Within DD-RSH-CAM, C7H9NO2S (P1) (at 1 GPa) is found to have a calculated smallest direct gap of 6.981 eV.

Within DFT (PBEsol), monoclinic Co3Cu2Al (C2/m, no. 12) is found to have a formation energy of -0.01 eV/atom.

In experiments on NiS2 (Pa-3), the volume is 15.24 Å³/atom (135 K, diffraction). NiS2 (P-3m1) was studied in vdW-DF3-opt1, where its volume equals 14.8 Å³/atom.

Within DFT (r2SCAN), triclinic Zn5HgTe6 (P1, no. 1) is found to have a median energy of the optical transitions of 3.502 eV.

orthorhombic Mn2Fe5Pt (Imm2, no. 44) was studied in MACE-MPA-0 (machine-learned potential) (remark: not the ground state; without LO-TO splitting), where its highest zone-center phonon equals 262 cm-1.

ZrPt4Se8Te2 (P3m1) (on the lattice of VPt4Se8Te2) was studied in optPBE-vdW, where its density of states within about 0.4 eV of the Fermi level equals 0.295 states/eV per atom.

hexagonal Zr2NiBiP (P63/mmc, no. 194) was studied in MACE-MPA-0 (machine-learned potential), where its elastic constant C44 equals 47.45 GPa, its Poisson's ratio (Hill average) equals 0.322, its longitudinal speed of sound in a polycrystal equals 4.505 km/s, its transverse speed of sound in a polycrystal equals 2.308 km/s and its elastic Debye temperature equals 287.0 K.

monoclinic Pt7NiGe4 (C2/m, no. 12) (constrained to the Co7NiGe4 lattice) was studied in HSE03, where its calculated band gap equals 0.00 eV.

tetragonal Zr2AgNi3In2 (P-4m2, no. 115) was studied in SevenNet-0 (machine-learned potential) (remark: doubtful: it relaxed to a cell whose proportions differ from the given one's by over 8%), where its bulk modulus equals 132 GPa.

tetragonal MgZn4S3Se2 (I-4m2, no. 119) was studied in DFT (PBEsol), where its density equals 4.248 g/cm³, its mean distance to the nearest neighbour equals 2.376 Å, its lattice constant a equals 3.898 Å, its lattice constant c equals 27.78 Å and its mean distance from the Mg site to its 4 nearest neighbours equals 2.533 Å.

trigonal Ti3ZrIn2C2 (P-3m1, no. 164) was studied in DFT (r2SCAN), where its volume equals 15.9 Å³/atom.

Within OFR2, cubic HfRu3C (Pm-3m, no. 221) is found to have a density of states within about 0.2 eV of the Fermi level of 0.286 states/eV per atom.

Within DFT (PBEsol), hexagonal Bi2CuAgO4 (P-6m2, no. 187) is found to have an elastic constant C13 of 93.51 GPa, an elastic constant C33 of 201.1 GPa, an elastic constant C44 of 7.25 GPa and a Poisson's ratio (Hill average) of 0.417.

Within hybrid DFT (HSE06), orthorhombic MgIn2SnN4 (Pmm2, no. 25) is found to have a formation energy of 0.00 eV/atom.

Within DFT (r2SCAN), rhombohedral MnFe3Ge4 (R3, no. 146) is found to have a magnetic moment of 0.90 μB/atom.

Ta2Ru4CoNi (P4/mmm) (-2% uniaxial strain along [001]) was studied in DFT (r2SCAN) (remark: doubtful), where its energy relative to the unstrained cell equals 2.833 meV/atom.

orthorhombic GeAs2S2Te2 (Pmm2, no. 25) (under an applied pressure of 0.5 GPa) was studied in rev-vdW-DF2 (remark: doubtful), where its density of states within about 0.4 eV of the Fermi level equals 0.339 states/eV per atom.

rhombohedral InGa2Al3Sb6 (R3, no. 146) was studied in DFT (r2SCAN), where its electron effective mass equals 0.07 m_e.

Within DFT (LDA), Fe2PdAlC (P4/mmm) (remark: doubtful) is found to have a volume of 11.0 Å³/atom.

orthorhombic Bi2TeO6 (Aea2, no. 41) ((001)-plane biaxial strain: -0.75%) was studied in hybrid DFT (HSE06), where its calculated band gap equals 2.81 eV.

Within DFT (r2SCAN), tetragonal AgRbLi2Te2 (P4mm, no. 99) is found to have a lowest optical phonon at the zone centre (negative if imaginary) of 19.43 cm⁻¹.

Within RPA@r2SCAN, hexagonal NaBeP (P63/mmc, no. 194) is found to have a formation energy of -0.62 eV/atom.

triclinic C18H14O2S2 (P-1, no. 2) was studied in OFR2 (remark: doubtful), where its hole mass (harmonic mean over directions) equals 1.581 m_e.

Experimentally, unstrained CsMnBr3 (P63/mmc) has an ordered moment of 3.3 μB (for Mn, neutron diffraction). CsMnBr3 (P63/mmc) (+2% biaxial strain in the (0001) plane) was studied in PBEsol+U (remark: not the ground state), where its largest spin moment on one atom equals 4.642 μB, its energy relative to the unstrained cell equals 2.489 meV/atom and its mean in-plane stress, positive in tension equals 0.579 GPa.

Within DFT (PBEsol), tetragonal Y2Co5As2 (P4/mmm, no. 123) (remark: without LO-TO splitting) is found to have a highest zone-center phonon of 355 cm-1.

orthorhombic CoRh3Cu4Al8 (Imm2, no. 44) was studied in DFT (r2SCAN), where its volume equals 12.9 Å³/atom.

Within hybrid DFT (HSE06), hexagonal Ni3Sb (P63/mmc, no. 194) is found to have a density of states within about 0.2 eV of the Fermi level of 0.472 states/eV per atom.

cubic TiTaRe4 (F-43m, no. 216) was studied in sX-LDA, where its calculated band gap equals 0.00 eV.

tetragonal ZrGaAl2 (I4/mmm, no. 139) was studied in DFT (PBEsol), where its formation energy equals -0.53 eV/atom.

orthorhombic K2Au2HfTe4 (C222, no. 21) was studied in r2SCANh, where its calculated band gap equals 1.27 eV.

Within rVV10, tetragonal La2Ag4Al3Si (P-4m2, no. 115) (remark: doubtful: it includes the strain energy of another functional's geometry) is found to have a formation energy of -0.31 eV/atom.

trigonal BaSrCo4O8 (P-3, no. 147) was studied in LDA+U, where its largest spin moment on one atom equals 2.502 μB.